triclinic CsPbFe$_{2}$Cl$_{8}$ (#2)
functional: r²SCAN+U+rVV10
absolute local spin moment on Fe including SOC: 3.71 μB
total spin magnetic moment with spin-orbit coupling: 9.00 μB per formula unit

monoclinic RbLiWS$_{4}$ (#11)
functional: r²SCAN+rVV10 shifted to the HSE06 gap
calculated blueshift of the absorption onset from the bandgap: 0.32 eV
direct absorption onset at α = 10 μm⁻¹: 3.02 eV
direct absorption coefficient at 589 nm: 0.00 per μm
ideal PCE at 0.5 μm absorber thickness (direct transitions only): 7.3 %

trigonal CsMnPuCl$_{6}$ (#149)
functional: r²SCAN+U
average Bader volume per Cs atom: 39.9 Å^3
average Bader volume per Mn atom: 11.5 Å^3
average Bader volume per Pu atom: 20.7 Å^3
average Bader volume per Cl atom: 34.4 Å^3

hexagonal CaHgGe (#186)
functional: r2SCAN meta-GGA
reflectance at 450 nm: 66 %
reflectance at 550 nm: 62 %
reflectance at 633 nm: 56 %
reflectance at 650 nm: 55 %

triclinic MgCr$_{3}$(SO$_{4}$)$_{3}$(SeO$_{4}$)$_{3}$ (#1)
functional: r²SCAN+U
hull distance: 10 meV atom⁻¹
crystal density: 3.33 g/cm^3

orthorhombic LiRu$_{2}$O$_{4}$ (#62)
functional: r2SCAN meta-GGA
crystal density: 6.41 g/cm^3

tetragonal Sc$_{2}$Mg$_{2}$Rh (#139)
functional: r2SCAN meta-GGA
reflectance at 450 nm: 51 %
reflectance at 550 nm: 55 %
reflectance at 633 nm: 60 %
reflectance at 650 nm: 61 %

MoNi2Pt6 (C2/m)
functional: r2SCAN meta-GGA
ε$_{1}$ at 633 nm: -21
imaginary relative permittivity (2nk) at 633 nm: 36

tetragonal ordered Mg$_{0.75}$Cd$_{0.25}$Te (#115)
functional: HSE06 hybrid DFT
calculated band-gap energy: 2.77 eV
measured: Mg0.75Cd0.25Te (alloy, F-43m): band gap 2.8 eV (film)

orthorhombic Ti$_{4}$PtN$_{2}$ (#63)
functional: r2SCAN meta-GGA
reflectance at 450 nm: 49 %
reflectance at 550 nm: 50 %
reflectance at 633 nm: 56 %
reflectance at 650 nm: 56 %

tetragonal CsCaHCl$_{2}$ (#123)
functional: r²SCAN+rVV10
hull distance: 49 meV atom⁻¹
crystal binding energy relative to isolated atoms: 3.57 eV atom⁻¹
crystal density: 3.03 g/cm^3

monoclinic Mn$_{2}$Pd$_{3}$Au$_{2}$ (#12)
functional: r2SCAN meta-GGA
d$_{NN}$(Mn–Pd): 2.72 Å
shortest Au–Au distance: 2.77 Å

trigonal Ag$_{7}$Au$_{3}$Sb (#156)
functional: r2SCAN meta-GGA
reflectance at 450 nm: 58 %
reflectance at 550 nm: 67 %
reflectance at 633 nm: 76 %
reflectance at 650 nm: 77 %

Ba3LaRuIrO9 (P63mc)
functional: r2SCAN meta-GGA
hull distance: 3 meV atom⁻¹
crystal binding energy relative to isolated atoms: 5.65 eV atom⁻¹
crystal density: 7.11 g/cm^3
formation energy per atom including spin-orbit coupling: -2.388 eV atom⁻¹

monoclinic CrP$_{4}$O$_{11}$ (#14)
functional: r²SCAN+U
average electron effective mass: 16.00 m_e

Dy4FeGa12 (Im-3m)
functional: r2SCAN meta-GGA
11 component of the elastic stiffness tensor in Voigt notation: 161 GPa
12 component of the elastic stiffness tensor in Voigt notation: 46.4 GPa
44 component of the elastic stiffness tensor in Voigt notation: 55.2 GPa